Calculated properties

When orthorhombic AlRhZrO5 (#55) is calculated with DFT (r2SCAN), the mean atomic volume is 10.3 A^3/atom.

We ran r²SCAN+rVV10 on Cu4In3Al3Te11 (C2221) (no spin) and found that its mean atomic volume is 29.5 A^3/atom.

When cubic Mn2CoPd (#225) is calculated with DFT (r2SCAN), the mean atomic volume is 13.5 A^3/atom.

We ran DFT (r2SCAN) on orthorhombic MnAl2Sn (#59) and found that its mean atomic volume is 17.3 A^3/atom.

We ran DFT (r2SCAN) on monoclinic CuTi2S4 (#6) and found that its mean atomic volume is 18.1 A^3/atom. As measured, CuTi2S4 (Fd-3m) has a volume of 17.89 Å³/atom (293 K, diffraction).

We ran DFT (r2SCAN) on hexagonal Ba2NiZn2P3 (#194) and found that its mean atomic volume is 22.1 A^3/atom.

We ran r²SCAN+rVV10 on rhombohedral Ca2SCl2 (#166) and found that its mean atomic volume is 25.6 A^3/atom.

When RuVO5 (P4/n) is calculated with r²SCAN+rVV10, the mean atomic volume is 11.6 A^3/atom.

We ran DFT (r2SCAN) on monoclinic LiAg2F6 (#15) and found that its mean atomic volume is 12.8 A^3/atom.

We ran DFT (r2SCAN) on hexagonal ScGe3N5 (#194) and found that its mean atomic volume is 10.3 A^3/atom.

When cubic FeSi3 (#221) is calculated with DFT (r2SCAN), the mean atomic volume is 13.2 A^3/atom.

We ran r²SCAN+rVV10 on trigonal Co3TiS5 (#164) and found that its mean atomic volume is 15.0 A^3/atom.